r²SCAN run on Cs3CoFeWN4 (P1, #1) finished: formation energy = -0.32 eV/atom
r²SCAN run on La2NTe (P4/nmm) finished: bulk modulus = 60 GPa
r2SCAN+D4 run on CuTe (P3m1, #156) finished: volume = 23.4 Å³/atom; vs measured: CuTe (Pmmn): volume 21.37 Å³/atom (diffraction)
r²SCAN run on kesterite Cu2ZnGeS4(112) (I-4, #82) (remark: may be polar) finished: surface energy = 0.61 J/m2
r²SCAN run on CaSc7V7O28(SO4) (Cm, #8), (100) face finished: surface energy = 0.82 J/m2
r2SCAN+rVV10 run on IrOsSbTeSeS(100) (P2_1, #4) finished: surface energy = 1.40 J/m2
r²SCAN run on HfNb4C3NH(010) (Cm, #8) finished: work function = 3.35 eV
r²SCAN run on NaSr3SbO6 (C2, #5) finished: net magnetic moment = 0.00 μB/atom
r²SCAN run on KNa3Pt4As4S8 (P1) finished: distance from the electrons' edge to the other spin's = 0.00 eV, electrons' distance to the next band at their edge = 0.30 eV, holes' least distance to the next band, among the states near their edge = 0.02 eV, hole mass in the lightest direction = 0.81 mₑ, hole mass in the heaviest direction = 4.78 mₑ, distance from the holes' edge to the other spin's = 0.00 eV
r²SCAN run on CoSb2(001) (P2_12_12, #18), no spin finished: work function = 4.50 eV
r²SCAN run on MnNb3O6 (C2/m, #12) finished: volume = 11.8 Å³/atom; vs measured: MnNb3O6 (Immm): volume 11.77 Å³/atom (298 K, diffraction)
HSE06+D3 run on Mn15IrO48Cl16 (Pm, #6) finished: volume = 17.8 Å³/atom
r²SCAN run on Ta5Au4C3 (R-3m) finished: formation energy = -0.43 eV/atom
r²SCAN run on BaInGe4N7 (P63mc) finished: volume = 13.0 Å³/atom
r2SCANh run on Ti2Si2O7 (C2/m), neutral Ti vacancy finished: change of the net moment by a vacancy = 0.00 μB
r2SCAN+rVV10, against HSE06's band edges run on TeSe (P3221), interstitial H (remark: relaxed again to a volume 9% larger than its try's) finished: defect's donor level, below the conduction-band bottom = 0.36 eV, defect's acceptor level, above the valence-band top = 0.67 eV, defect's deepest level, from the nearer band edge = 0.36 eV, formation energy of interstitial H⁺ at the valence-band top = 1.05 eV
r²SCAN run on V8GaSi7As8 (P-4m2), (001) surface finished: surface energy = 1.04 J/m2
r²SCAN run on Re2P (Pnma, #62) finished: formation energy = -0.31 eV/atom
r²SCAN run on Ag4AuRu3(SO4)8 (C2/m) finished: formation energy = -1.09 eV/atom
r2SCAN+rVV10 run on MgVS2 (R-3m, #166) finished: net magnetic moment = 0.00 μB/atom
r²SCAN run on MgNi3B2 (P6_222, #180) finished: volume = 9.8 Å³/atom
a search for hops corrected in HSE06 (with a learned potential, which alone relaxed some or all structures) run on Pb2SnO4 (P42/mbc), ion: Cu, by: interstitial, directions: 1 finished: migration barrier for interstitial Cu along the easiest path, by HSE06 = 0.91 eV
r2SCANh run on TlGa19As20 (I-4, #82) finished: volume = 22.9 Å³/atom
HSE run on LiBiO3 (R-3, #148) finished: calculated least direct gap = 2.86 eV, calculated band gap with spin-orbit coupling = 2.69 eV; vs measured: LiBiO3 (Pccn): band gap 1.63 eV, optical gap 1.7 eV (diffuse reflectance)